DFT results

NbMoAs₄ (P2/m, #10) by HSE06 -> volume 17 Å³ per atom
CH2ClI (Pna21) by r2SCAN+D3(BJ) -> volume 20 Å³ per atom [experimental value: volume = 20.71 Å³/atom (180 K, diffraction)]
C₆H₄Br₂O₂Se (Pc, #7), at a pressure of 1 GPa by HSE06+D3(BJ) -> volume 13 Å³ per atom [experimental value: C6H4Br2O2Se (Pc) at ambient pressure: volume = 13.96 Å³/atom (120 K, diffraction)]
Sr₃NiN₂O (P4/mmm, #123) by SevenNet-l3i5 (machine-learned potential) (remark: not the ground state) -> volume 18 Å³ per atom
CaPb₄Te₅ (I4/m, #87) by TM -> volume 34 Å³ per atom
C₅FeO₅ (C2/c, #15) by r2SCAN+rVV10 -> volume 15 Å³ per atom [experimental value: volume = 16.01 Å³/atom (diffraction)]
UNi₄Zn (F-43m, #216), +0.8% isotropic strain within the (001) plane by LDA+SOC -> volume 13 Å³ per atom
Al₃AuO₆ (P-1, #2) by HSE06 -> volume 10 Å³ per atom